K5Te3 (I4/m): theory against experiment

Lattice constant a
- experiment: 13.742 Å (X-ray diffraction)
- experiment: 13.861 Å (diffraction)
- calculated, GGA-PBE: 13.84 Å

Lattice constant c
- experiment: 6.364 Å (X-ray diffraction)
- experiment: 6.447 Å (diffraction)
- calculated, GGA-PBE: 6.538 Å

Volume
- experiment: 37.56 Å³/atom (diffraction)
- experiment: 38.71 Å³/atom (diffraction)
- calculated, GGA-PBE: 39.01 Å³/atom
- calculated, r²SCAN+rVV10: 36.98 Å³/atom
- calculated, r²SCAN: 38.09 Å³/atom